Computed values

crystal  space group  system  lab value  functional  remark  atomic volume [Å³ per atom]
rhombohedral strontium magnesium sulfide (SrMgS$_{2}$)  R$\bar{3}$m  -  -  PW91  -  22.5
Cs2NaLaCl6  P4/mmm  at 4 GPa  -  DFT-r2SCAN  -  29.3
AuInO2  P63/mmc  +1.2% uniaxial strain along [11-20]  -  DFT-PBEsol  -  14.7
cubic rubidium magnesium zinc hydride (Rb$_{2}$MgZnH$_{6}$)  Fm$\bar{3}$m  -  -  PET-OMat-S (machine-learned potential)  -  13.2
orthorhombic iridium tungsten oxide (IrWO$_{5}$)  Amm2  biaxial ε$_{∥}$ = +0.8%, (001) plane  -  DFT-PBE  -  13.6
cubic S (sulfur)  Pm$\bar{3}$m  -  S (Fddd): volume = 25.76 Å³/atom (298 K, diffraction)  DFT (LDA)  -  16.2
trigonal Ag-Bi compound Ag$_{2}$Bi$_{3}$  P$\bar{3}$m1  -  -  PBE+D3(BJ)  -  27.1
orthorhombic tantalum tungsten chromium phosphide (TaWCr$_{2}$P$_{4}$)  Amm2  -  -  optB88-vdW  -  14.0
tetragonal aluminum indium antimonide (AlInSb$_{2}$)  P$\bar{4}$m2  +0.75% uniaxial strain parallel to [001]  -  DFT (LDA)  -  31.2
orthorhombic Ti$_{4}$CN$_{3}$  Cmmm  biaxial ε$_{∥}$ = -1%, (100) plane  -  GFN1-xTB (tight binding)  -  9.3
monoclinic HfZrO$_{4}$ (HZO)  Pc  +1% uniaxial strain parallel to [001]  -  DFT-PBE  -  11.5
InY2AlN4  P-4m2  -  -  DFT (LDA)  -  14.3
YPt5  P6/mmm  -  -  DFT-PBEsol  -  17.7
HfOs2  P63/mmc  -0.75% uniaxial strain along [11-20]  -  DFT-r2SCAN  -  16.5
cubic InF$_{3}$ (indium fluoride)  Fm$\bar{3}$m  -  InF3 (R-3c): volume = 15.19 Å³/atom (diffraction)  DFT-PBEsol  -  9.8
triclinic tantalum niobium oxide (TaNbO$_{5}$)  P1  P1 ordering, 67% unlike pairs  -  DFT-PBEsol  doubtful: the cells may differ in a second way, such as a distortion that only some of them made, so their differences needn't come from the stated change  13.8